How well do first-principles methods describe In4Se3 (Pnnm)?

### Transverse speed of sound
| source | value | notes |
|---|---|---|
| GGA-PBE | 1.57 km/s | calculated |
| r2SCAN+D3 | 1.75 km/s | calculated |
| LAK | 1.69 km/s | calculated |
| rev-vdW-DF2 | 1.68 km/s | calculated |
| r2SCAN+rVV10 | 1.75 km/s | calculated |
| r²SCAN | 1.68 km/s | calculated |
| GGA-PBEsol | 1.7 km/s | calculated |
| vdW-DF3-opt2 | 1.68 km/s | calculated |
| BEEF-vdW | 1.58 km/s | calculated |
| vdW-DF-cx | 1.72 km/s | calculated |
| RPBE | 1.3 km/s | calculated |
| revPBE+D3 | 1.75 km/s | calculated |
| LDA | 1.76 km/s | calculated |
| optB88-vdW | 1.66 km/s | calculated |
| experiment | 1.81 km/s | polycrystal, ultrasonic measurement |

### Band gap
| source | value | notes |
|---|---|---|
| LDA | 0.00 eV | calculated |
| PBE0 | 1.42 eV | calculated |
| DD-RSH-CAM with spin-orbit coupling | 0.58 eV | calculated |
| GGA-PBEsol | 0.00 eV | calculated |
| GGA-PBE | 0.17 eV | calculated |
| WC | 0.00 eV | calculated |
| r2SCAN+rVV10 | 0.41 eV | calculated |
| rev-vdW-DF2 | 0.07 eV | calculated |
| revPBE+D3 | 0.09 eV | calculated |
| r²SCAN | 0.49 eV | calculated |
| G0W0 with spin-orbit coupling | 0.76 eV | calculated |
| vdW-DF-cx | 0.00 eV | calculated |
| HSE | 0.69 eV | calculated |
| revPBE | 0.34 eV | calculated |
| experiment | 0.65 eV | - |
| experiment | 0.64 eV | orthorhombic, direct |
| experiment | 0.62 eV | optical measurement |

### Young's modulus
| source | value | notes |
|---|---|---|
| GGA-PBEsol | 46 GPa | calculated |
| r2SCAN+rVV10 | 47 GPa | calculated |
| r²SCAN | 41 GPa | calculated |
| experiment | 47 GPa | ultrasonic pulse-echo |